* NbMoSi₂C₄ (space group No. 156): HSE06 calculated energy band gap 0.0 eV
* Be₈CoIrAl₂ (space group No. 115), +1% strain along the [100] axis, no transverse cell relaxation: PBEsol0 (remark: doubtful: the k-points may have missed a band edge, or a crossing of bands) calculated energy band gap 1.3 eV
* Pb₇S₅Se₂ (space group No. 166), at p = 4 GPa: HSE06 calculated energy band gap 0.6 eV
* ordered Mg₀.₂₅Zn₀.₅Hg₀.₂₅Se (space group No. 82): HSE12s calculated energy band gap 2.0 eV
* tritin tetroxide (space group No. 14): N12-SX calculated energy band gap 2.6 eV; vs experiment: Sn3O4 (P21/c): band gap = 2.46 eV (powder, nanostructure, UV-vis diffuse reflectance)
* Y₅ScGa₂O₂ (space group No. 38), shear strain of +4.5% between the [010] and [100] directions: GAM calculated energy band gap 0.0 eV
* LaCdIn₂Al₄ (space group No. 123), -1.5% strain applied along the [110] axis: HSE06 calculated energy band gap 0.0 eV
* ordered In₀.₈Ga₀.₂Sb (space group No. 166), at p = 3 GPa: HSE06 calculated energy band gap 0.0 eV; vs experiment: In0.8Ga0.2Sb (alloy, F-43m) at ambient pressure: band gap = 0.23 eV (polycrystal, 300 K, electrical and optical)
* KCoO₂ (space group No. 194): AM05 calculated energy band gap 0.7 eV
* VMnFeGa (space group No. 216), +1.2% strain applied along the [111] axis: MS-B86bl (remark: doubtful) calculated energy band gap 0.0 eV
* Ca4MgTe5 (space group R-3m): GW (G0W0@PBE) calculated energy band gap 2.7 eV
* C10Br8N2 (space group P21/c), at 1 GPa: LDA calculated energy band gap 2.0 eV
* Li2BrI (space group P4/mmm): HSE06 calculated energy band gap 5.5 eV
* ordered AgCd₀.₅Zn₁.₅GaS₄ (space group No. 1): HSE06 calculated energy band gap 2.7 eV
* SbAuF6 (space group Fm-3m): HSE06 calculated energy band gap 1.9 eV
* ordered Sn₀.₂₅Ge₀.₇₅Se₀.₇₅Te₀.₂₅ (space group No. 38), -1% biaxial strain parallel to (100): r2SCAN0 calculated energy band gap 1.0 eV
* Pb₂Bi₂S₅ (space group No. 156), P3m1-type order, 36% pairs of dissimilar atoms: PBE0 (remark: doubtful) calculated energy band gap 0.3 eV
* BeZn2SSe2 (space group Imm2): LDA calculated energy band gap 1.9 eV
* C3H9In (space group P42/n), at 4.5 GPa: DD-r2SCANH+SOC calculated energy band gap 6.0 eV
* Zr3Se2Te4 (space group P-3m1): HSEsol+SOC calculated energy band gap 0.0 eV
* ZnGaAsS (space group No. 160), +0.8% biaxial strain parallel to (0001): r2SCAN+D3(BJ)-ATM calculated energy band gap 1.5 eV
* TaTi₂S₂Se₄ (space group No. 8): r2SCAN calculated energy band gap 0.0 eV
* BaSrHf2O6 (space group I-42m): B3LYP calculated energy band gap 5.8 eV
* Hf₃Zr₃PtSb₂ (space group No. 189), -1% biaxial strain parallel to (0001): r2SCAN calculated energy band gap 0.0 eV
* Ba₂Ca₂AsBiS (space group No. 107), lattice fixed to that of Ba₂Ca₂SbBiS: HSE03 calculated energy band gap 0.9 eV
* Cu₂GeSSe₂ (space group No. 36), shear strain of +3.38% between the [100] and [010] directions: r2SCAN0 calculated energy band gap 2.0 eV
* In₇P₂As₃Sb₂ (space group No. 160): TM calculated energy band gap 0.0 eV
* CuAl₈ (space group No. 139): HSE12s calculated energy band gap 0.0 eV
* Y3Zn2Ga (space group P-3m1), +2.4% biaxial strain in the (0001) plane: HSE06 calculated energy band gap 0.0 eV
* ordered La₄YSbSe₀.₅S₁.₅ (space group No. 12): r2SCAN+SOC calculated energy band gap 0.0 eV
* Sc₃BN₄ (space group No. 44): r2SCAN calculated energy band gap 2.0 eV
* ordered In₀.₂₅Al₀.₇₅As₀.₂₅Sb₀.₇₅ (space group No. 160): LAK calculated energy band gap 1.1 eV